DFT results

| Crystal | Symmetry | Case | Method | Remark | Result | measured |
|---|---|---|---|---|---|---|
| CaCoNiAs2 | No. 119 | (100) slab, 8.0-Å-thick slab | WC | - | calculated bandgap energy 0.00 eV | - |
| B2 MgY | - | (110) slab, 16.1-Å-thick slab | GGA-PBE | - | mean nearest-neighbour distance 3.258 angstrom; film thickness measured between the outermost atomic centers 13.59 angstrom; minimum interatomic distance 3.215 angstrom | - |
| sodium tantalate | No. 161 | - | rSCAN | doubtful: it includes the strain energy of another functional's geometry | formation energy from the elements -2.93 eV per atom | NaTaO3 (orthorhombic perovskite, Pnma): formation enthalpy -1378 kJ/mol (powder, 298 K, oxide melt solution calorimetry with thermochemical cycle) |
| InAlBi2 | No. 166 | - | DFT-LDA | doubtful: it includes the strain energy of another functional's geometry | formation energy from the elements 0.11 eV per atom | - |
| rocksalt cadmium sulfide | - | - | DFT-LDA | - | longitudinal sound speed in the polycrystalline material 5.008 km/s; transverse sound velocity v_t of the polycrystalline aggregate 2.610 km/s; elastic-constant Debye temperature T_D 325.5 K | CdS (P63mc): longitudinal speed of sound 4.5 km/s (300 K); CdS (wurtzite, P63mc): transverse speed of sound 1.84 km/s, Debye temperature 219 K (0 K) |
| MgZnTe2 | No. 156 | (11-20) slab, 8.9-Å-thick slab | GGA-PBE | - | mean nearest-neighbour distance 2.671 angstrom; film thickness measured between the outermost atomic centers 7.355 angstrom; minimum interatomic distance 2.601 angstrom | - |
| galena (lead sulfide) | - | (110) slab, 8.5-Å-thick slab | revPBE | doubtful: it includes the strain energy of another functional's geometry | specific surface energy 0.14 J m-2 | - |
| Zr6CN5 | No. 164 | neutral Vac_N (site 2 of 3), 36 atoms per supercell, pure elements as reference | r²SCAN | - | defect formation enthalpy ΔH_f 3.68 eV | - |